Calculated properties

Mo3Mg (Pm-3n), on the lattice of Mo3Zn by HISS -> Debye temperature derived from elastic moduli 400.4 K
Zr2HgAl (P4/mmm) by SOGGA -> Debye temperature derived from elastic moduli 296.3 K
BiTlF6 (R-3) by AM05 -> Debye temperature derived from elastic moduli 170.2 K
Hf2MoIn (P4/mmm) by DFT (PBEsol) -> Debye temperature derived from elastic moduli 273.6 K
RuRhNi2Cu8 (I4/mmm) by DFT (PBEsol) -> Debye temperature derived from elastic moduli 377.2 K
Fe3Rh (Fm-3m) by DFT (PBEsol) -> Debye temperature derived from elastic moduli 454.0 K
kesterite Cu2ZnGeS4 by HSE12s -> Debye temperature derived from elastic moduli 354.8 K [expt.: Cu2ZnGeS4 (I-42m): Debye temperature 340 K (polycrystal, from elastic constants, from ultrasonic pulse-echo speeds of sound)]
Ni6Al5Ga (Cmmm) by DFT (PBEsol) -> Debye temperature derived from elastic moduli 503.5 K
VNiBi (P6_3/mmc) by r2SCAN meta-GGA (remark: not the ground state; doubtful) -> Debye temperature derived from elastic moduli 221.8 K
ScS2 (C2/m) by HSE06 hybrid DFT -> Debye temperature derived from elastic moduli 450.7 K
Be2HgZn2Te5 (I-4m2) by DFT (PBEsol) -> Debye temperature derived from elastic moduli 225.7 K
LiMgBN2 (I-4m2) by HSE06 hybrid DFT -> Debye temperature derived from elastic moduli 560.2 K
CdSnTe2 (P4/mmm) by DFT (PBEsol) -> Debye temperature derived from elastic moduli 198.8 K
Zn2MgWO6 (P21/c) by SevenNet-l3i5 (machine-learned potential) -> Debye temperature derived from elastic moduli 469.5 K
In4NP2Sb (Pmm2) by PET-MAD-S 1.6 (machine-learned potential) -> Debye temperature derived from elastic moduli 255.5 K
ordered Cs0.5Rb1.5PF5 (Pmm2) by DFT (PBEsol) -> Debye temperature derived from elastic moduli 181.5 K